{"formula": "Pb2SO4F2", "sg": "C2/c", "xc": "HSE06 hybrid DFT", "calculated least direct gap [eV]": 5.14}
{"formula": "PdGeO3", "sg": "Pmma", "xc": "r2SCAN meta-GGA", "calculated least direct gap [eV]": 1.54}
{"formula": "NiAsP7", "sg": "C2/m", "xc": "HSE06 hybrid DFT", "calculated least direct gap [eV]": 1.29}
{"formula": "Cd2BF4As", "sg": "P212121", "xc": "HSE06 hybrid DFT", "calculated least direct gap [eV]": 2.92}
{"formula": "TiGe2TeF6", "sg": "P1", "xc": "HSE06 hybrid DFT", "calculated least direct gap [eV]": 1.48}
{"formula": "TlGeClF2", "sg": "P21/m", "xc": "HSE06 hybrid DFT", "calculated least direct gap [eV]": 4.46}
{"formula": "GeBr2", "sg": "Pnma", "xc": "r2SCAN meta-GGA", "calculated least direct gap [eV]": 2.94}
{"formula": "HfZnPN", "sg": "R-3m", "xc": "DFT (PBEsol)", "calculated least direct gap [eV]": 1.01}
{"formula": "KPO3", "sg": "Pnma", "xc": "HSE06 hybrid DFT", "calculated least direct gap [eV]": 6.80}
{"formula": "elpasolite YNaCs2I6", "xc": "r2SCAN meta-GGA", "calculated least direct gap [eV]": 3.58, "lab value": "YNaCs2I6 (P21/c): optical gap 3.65 eV (powder, diffuse reflectance)"}
{"formula": "BeLi2GeO4", "sg": "Pc", "xc": "HSE06 hybrid DFT", "calculated least direct gap [eV]": 6.60}
{"formula": "NaAsF6", "sg": "Cm", "xc": "HSE06 hybrid DFT", "calculated least direct gap [eV]": 8.15}
{"formula": "PtSeO3", "sg": "C2/m", "xc": "HSE06 hybrid DFT", "calculated least direct gap [eV]": 2.14}
{"formula": "BeZnGe2N4", "sg": "Pc", "xc": "r2SCAN+rVV10", "calculated least direct gap [eV]": 3.06}
{"formula": "N2H8CuBr3", "sg": "Pnma", "xc": "HSE06 hybrid DFT", "calculated least direct gap [eV]": 3.56}
{"formula": "Ba2Ge5Si3O18", "sg": "P-6", "xc": "HSE06 hybrid DFT", "calculated least direct gap [eV]": 5.59, "calculated band gap with spin-orbit coupling [eV]": 5.39}
{"formula": "malayaite (SnCaSiO5)", "xc": "HSE06 hybrid DFT", "calculated least direct gap [eV]": 5.46, "density [g/cm³]": 4.51, "energy above competing phases [meV/atom]": 3, "lab value": "density 4.3 g/cm³ (malayaite)"}
{"formula": "AlMg2LiNa4F12", "sg": "R3", "xc": "r2SCAN meta-GGA", "calculated least direct gap [eV]": 7.59}
{"formula": "ZrMgBr4Cl2", "sg": "C2", "xc": "r2SCAN+rVV10", "calculated least direct gap [eV]": 3.06}
{"formula": "KNbB2O6", "sg": "R-3", "xc": "HSE06 hybrid DFT", "calculated least direct gap [eV]": 4.33}
{"formula": "BaHf2SnO6", "sg": "R3m", "xc": "HSE06 hybrid DFT", "calculated least direct gap [eV]": 4.57}
{"formula": "Ti2SrBaO6", "sg": "Cm", "xc": "r2SCAN meta-GGA", "calculated least direct gap [eV]": 2.86, "lab value": "Ti2SrBaO6 (alloy, Pm-3m): smallest direct gap 3.96 eV (film, optical transmittance)"}
{"formula": "InGaS2", "sg": "R3m", "xc": "HSE06 hybrid DFT", "calculated least direct gap [eV]": 2.05}
{"formula": "Li4ScTaN4", "sg": "P2/m", "xc": "HSE06 hybrid DFT", "calculated least direct gap [eV]": 2.24}